Calculated properties

LiNiZn2 (Fm-3m) was studied in r2SCAN, where its density of states within about 0.2 eV of the Fermi level equals 0.364 states/eV per atom and its mean Fermi velocity equals 8.554 10⁵ m/s.
BiSbO4 (P-1) (at 5 GPa) was studied in PBEsol, where its density equals 8.442 g/cm³, its mean distance to the nearest neighbour equals 2.021 Å and its shortest distance from Bi to another atom equals 2.238 Å.
Within MACE-MPA-0+D3(BJ) (machine-learned potential), ZrTiS2Se2 (P3m1) (-4.5% biaxial strain in the (0001) plane, other dimensions held) is found to have an energy relative to the unstrained cell of 48.93 meV/atom and a mean in-plane stress, positive in tension of -8.829 GPa.
Within LDA, monoclinic O<sub>4</sub>ScTa (Pc, no. 7) is found to have a mean electron mass of 1.24 m_e.
Within PBE, trigonal Al<sub>2</sub>CHf<sub>4</sub>N (P-3m1, no. 164) (-0.8% biaxial strain parallel to (0001)) is found to have a strain normal to the (0001) plane of 0.680 %.
monoclinic PbS<sub>2</sub>Sn (Cm, no. 8) was studied in LDA (remark: doubtful: it includes the strain energy of another functional's geometry), where its energy relative to the C2/m structure equals 0.39 meV/atom.
ScInAlN3 (P3m1) was studied in PBEsol, where its elastic constant C33 equals 439.0 GPa, its elastic constant C44 equals 112.3 GPa, its Poisson's ratio (Hill average) equals 0.251, its longitudinal speed of sound in a polycrystal equals 8.043 km/s, its transverse speed of sound in a polycrystal equals 4.637 km/s and its elastic Debye temperature equals 695.5 K.
Within PBEsol, rhombohedral AsGaInP (R3m, no. 160) is found to have a lattice constant a of 4.069 Å, a lattice constant c of 20.12 Å, a density of 5.013 g/cm³, a mean distance to the nearest neighbour of 2.469 Å, a shortest distance from In to its first shell of neighbours of 2.543 Å and a longest distance from In to its first shell of neighbours of 2.564 Å.
BaSrTi2O6 (R3m) (-2% biaxial strain in the (0001) plane) was studied in PET-OMAD-S (machine-learned potential), where its volume equals 11.9 Å³/atom.
KLaTiO4 (P4/nmm) was studied in TPSS, where its volume equals 14.4 Å³/atom. In experiments on KLaTiO4 (P4/nmm), the volume is 14.20 Å³/atom (298 K, diffraction).
An ultrathin sheet of Sb<sub>2</sub>SeTe<sub>2</sub> was studied in PBEsol, where its mean electron mass equals 0.10 m_e.
Within PBE+D3(BJ), monoclinic PtSe<sub>4</sub>Ta (C2/c, no. 15) is found to have a shortest distance from Se to its first shell of neighbours of 2.494 Å and a longest distance from Se to its first shell of neighbours of 2.659 Å.